First-principles data

When InPNi$_{2}$O$_{6}$ [R3] is calculated with PBEsol, the formation energy is -1.34 eV/atom. When Lu$_{2}$CdS$_{4}$ thiospinel is calculated with LAK (remark: doubtful: it includes the strain energy of another functional's geometry), the formation energy is -2.00 eV/atom. When Cd$_{2}$MgZnS$_{4}$ [P222$_{1}$] is calculated with PBEsol, the formation energy is -0.86 eV/atom. When Al$_{5}$P$_{3}$As$_{2}$ [R3m] is calculated with PBEsol, the formation energy is -0.51 eV/atom. We ran r²SCAN on GeSi$_{2}$C$_{2}$Sn [Imm2] (remark: doubtful: it includes the strain energy of another functional's geometry) and found that its formation energy is 0.35 eV/atom. We ran PBE on MgZnGe$_{2}$O$_{4}$ [Pm] and found that its formation energy is -1.53 eV/atom. When LaCrGe$_{3}$ [P6$_{3}$/mmc] is calculated with PBEsol, the formation energy is -0.51 eV/atom. We ran rSCAN on In$_{3}$AlSb$_{4}$ [Pmmm] (remark: doubtful: it includes the strain energy of another functional's geometry) and found that its formation energy is 0.13 eV/atom. We ran PBE on tetragonal perovskite NaTaO$_{3}$ and found that its formation energy is -2.63 eV/atom. When NaTaO3 (orthorhombic perovskite, Pnma) is measured, the formation enthalpy is -1378 kJ/mol (powder, 298 K, oxide melt solution calorimetry with thermochemical cycle). When In4C2Ge [R3m] is calculated with r²SCAN+rVV10 (remark: doubtful: it includes the strain energy of another functional's geometry), the formation energy is 0.76 eV/atom. We ran PBEsol on In$_{5}$Ga$_{3}$P$_{8}$ [C2] and found that its formation energy is -0.06 eV/atom. We ran PBEsol on KYOS [Pmm2] and found that its formation energy is -2.10 eV/atom.